Calculated properties

formula; space group; system; functional; remark; highest Γ-point phonon frequency [cm⁻¹]; experiment
thorianite (thorium dioxide); -; +1% biaxial strain in the (001) plane; PBEsol+D3(BJ)-ATM; without LO-TO splitting; 465; ThO2 (Fm-3m): highest zone-centre phonon 466 cm⁻¹ (by Raman spectroscopy, on a single crystal)
beta-lead dioxide; No. 136; -; LDA; without LO-TO splitting; 620; highest zone-centre phonon 653 cm⁻¹ (Raman)
TiGe3O8; No. 65; -; GGA-PBEsol; without LO-TO splitting; 810; -
rhodium dioxide; -; sheet, +2% biaxial strain in its plane; GGA-PBEsol; without LO-TO splitting; 531; -